Calculated properties

Task: estimate the revPBE result for Cd1 Cu1 Hf2 O6 (R3) (remark: doubtful: it includes the strain energy of another functional's geometry).
Answer: enthalpy of formation -2.1 eV per atom

Task: estimate the r2SCAN+D3(BJ) result for HfSiTe (P4/nmm).
Answer: cell parameter a 3.639 angstrom and lattice parameter c 9.895 angstrom
Experiment gives HfSiTe (P4/nmm) a = 3.67, c = 9.73 Å (diffraction).

Task: estimate the PBEsol result for a Heusler MnCo2Si(110) slab (3.9 Å thick).
Answer: vacuum work function 4.7 eV

Q: What does PBEsol give for Pb substituting for Tl in Tl2CdGeTe4 (I-42m) (25% Pb)?
A: The cell parameter a is 8.208 angstrom, the lattice parameter c is 7.029 angstrom, the average distance from the dopant site to its 10 nearest neighbors is 3.443 angstrom and the lattice volume change on a per-atom basis is -2.266 %.

Task: estimate the PBE result for Al3 Ni1 Pt1 (P3m1) (remark: without LO-TO splitting).
Answer: highest phonon wavenumber at q = 0 (without LO–TO splitting) 372 1/cm

Task: estimate the PET-OMat-S (machine-learned potential) result for an In1 Sb1(110) slab (4.6 Å thick).
Answer: γ_surf 0.3 J m-2

Task: estimate the PBEsol result for the (100) surface of HgMg4Te5 (I-4) (5.1 Å film).
Answer: electron affinity χ 3.7 eV

Task: estimate the revPBE result for an atomically thin sheet of Cr2 O5 (Pmmn) (1 ML) (remark: doubtful).
Answer: calculated minimum direct band gap 0.555 eV

Task: estimate the MACE-MPA-0 (machine-learned potential) result for Ta substituting for Hf in HfO2 (P42/nmc) (under +0.5% of biaxial strain in the (001) plane, 1 in 8).
Answer: substitution energy E_sub 2.0 eV

Q: What does PBEsol give for an ordered Ga0.5Al0.5P(100) slab (Pmn21) (5.8 Å thick)?
A: The electron affinity χ is 4.6 eV.

Q: What does PBEsol give for the neutral Li(i) defect in As2 Ge1 Zn1 (R3m) (supercell size: 28 atoms)?
A: The maximum host-atom displacement is 0.066 angstrom.

Q: What does PET-OMat-S (machine-learned potential) give for Bi3 P1 Pt2 (P21)?
A: The K0 is 89 GPa.

Task: estimate the SevenNet-l3i5 (machine-learned potential) result for Ti2TaNbO8 (Pm).
Answer: V/N 12 Å³/atom

Task: estimate the PBE result for a F3 Lu1(11-20) slab (P-3m1) (3.9 Å thick).
Answer: electron affinity χ 2.2 eV

Task: estimate the PBE result for a film, in (110) orientation, of Ag1 Li1 (approximately 11 Å thick, with Mn on the outermost Li sites).
Answer: average nearest-neighbor distance 2.736 angstrom, geometric thickness (center to center of the outermost atoms) 9.058 angstrom and nearest-neighbor distance between a substituted site and the rest of the film 2.749 angstrom

Task: estimate the PBE result for a Ga3 Li1 Na2 S3 Se3(10-10) slab (P31m) (11.1 Å thick) (remark: doubtful: the cells may differ in a second way, such as a distortion that only some of them made, so their differences needn't come from the stated change).
Answer: calculated band-gap energy 2.1 eV

Task: estimate the LDA result for an ordered In0.5Al0.5P(11-20) slab (P3m1) (18.0 Å thick) (remark: doubtful: it includes the strain energy of another functional's geometry).
Answer: γ_surf 0.8 J m-2

Task: estimate the PBEsol result for As2 Fe1 Pd1 Se2 (P21).
Answer: calculated band-gap energy 0.3 eV

Q: What does PBE give for the Ta(Mo) defect in ordered W0.5Mo0.5O3 (Amm2) (sublattice concentration 1/4)?
A: The calculated largest energy gap near the Fermi level is 1.341 eV and the calculated gap between the highest occupied and lowest unoccupied levels is 0.000 eV.

Q: What does RPBE give for the neutral Va(Rb) defect in ordered Cs0.5Rb0.5O (Imm2) (supercell size: 32 atoms) (remark: doubtful)?
A: The net μ_spin per cell is 0.904 μ_B.

Task: estimate the PET-OMat-S (machine-learned potential) result for an atomically thin sheet of S2 Se2 Sn1 Ti1 (C2/m) (1 ML) (remark: doubtful: it includes the strain energy of another functional's geometry).
Answer: enthalpy of formation -0.7 eV per atom

Q: What does r2SCAN+rVV10 give for a sheet of MnBiSbTe4 (R3m) (1 layer)?
A: The electron affinity χ is 4.0 eV.

Q: What does PBEsol give for Rh?
A: The electronic DOS in a window of about ±0.2 eV centered on the Fermi energy is 1.272 states/eV per atom and the ⟨vF⟩ is 6.198 10⁵ m/s.

Task: estimate the PBE0@PBE result for an Al1 Ga1 O6 W1(100) slab (P-421m) (9.2 Å thick).
Answer: calculated minimum direct band gap 4.021 eV